Calculated properties

Calculations on the (0 1 0) surface plane of MnP-type nickel monogermanide (6.9 Å film) with r²SCAN+rVV10 yield a computed band gap of 0.00 eV. Calculations on the (0 0 1) surface plane of Zr2HfC3 in I4/mmm (13.9 Å film) with r²SCAN+D3(BJ)+SOC yield a computed band gap of 0.00 eV. With SOGGA, we obtain for TiTa3P4 in C2 a computed band gap of 0.00 eV. Calculations on Ga3In2PAs4 in Imm2 with HSE06 hybrid DFT yield a computed band gap of 0.94 eV. With HSE06+D3(BJ), we obtain for a 2D sheet of OsOCl2 in Immm (1 layer) a computed band gap of 0.00 eV. Calculations on a (100)-oriented film of Al2Au2Zr (about 8 Å thick, with Sn for the outermost Al) with r2SCAN meta-GGA yield a computed band gap of 0.00 eV. With r²SCAN+rVV10, we obtain for the (1 1 0) surface plane of Co2NbMg in Fm-3m (10.6 Å film) a computed band gap of 0.00 eV. Calculations on the (1 0 0) surface plane of Tl2PdBr2Cl4 in I4/mmm (10.4 Å film) with DFT-LDA yield a computed band gap of 0.77 eV. With HSE06 hybrid DFT, we obtain for the (11-20) surface plane of Sn6Au3Pd in P3m1 (6.8 Å film) a computed band gap of 0.00 eV. Calculations on a (11-20)-oriented film of CoFeMn2 (about 7 Å thick, with Ni for the outermost Mn) with HSE06 hybrid DFT yield a computed band gap of 0.00 eV. Calculations on CdNa2STe in P3m1 with DFT-LDA yield a computed band gap of 1.15 eV. Calculations on the (1 1 0) surface plane of Zn3Cu2Nb in P4/mmm (4.0 Å film) with r²SCAN+SOC yield a computed band gap of 0.00 eV. Calculations on the (010) surface of Mg5Rh6Sn in Cmmm (13.1 Å film) with HISS yield a computed band gap of 0.00 eV. With HSE06@PBE, we obtain for the (0 1 0) surface plane of Bi2AgS3Cl in P21/m (7.9 Å film) a computed band gap of 1.89 eV. With GGA-PBEsol, we obtain for the (100) surface of UAsS in P4/nmm (3.8 Å film) a computed band gap of 0.00 eV. Experiment gives bulk UAsS (P4/nmm) a band gap of 0 eV (a metal, no gap). With HSE06 hybrid DFT, we obtain for the (0 1 0) surface plane of Sc3NO3 in P21/m (7.8 Å film) a computed band gap of 2.75 eV. Calculations on Ga5Sc3N8 in I-4m2 with HLE17 yield a computed band gap of 2.68 eV. Calculations on the (1 0 0) surface plane of CoRhSrAs2 in I-4m2 (7.8 Å film) with HSE06 hybrid DFT yield a computed band gap of 0.00 eV. With HSE12s, we obtain for L12 Pt3Mn a computed band gap of 0.00 eV. Calculations on HgAgSCl in Pmma with GW (G0W0@r²SCAN) (remark: doubtful: the step to a band edge, which was taken from another method's bands, may not hold here) yield a computed band gap of 2.62 eV. Calculations on VPbBaO4 in Cmcm with optPBE-vdW yield a computed band gap of 0.00 eV. With r2SCAN meta-GGA, we obtain for the (0 1 0) surface plane of AgMo3 in Cmmm (6.5 Å film) a computed band gap of 0.00 eV. Calculations on the (0001) surface of Fe2Co2Al in R-3m (4.1 Å film) with GGA-PBEsol yield a computed band gap of 0.00 eV. With vdW-DF2, we obtain for the (0 1 0) surface plane of Ga2Ni4Y2Sr in C2/m (8.1 Å film) a computed band gap of 0.00 eV.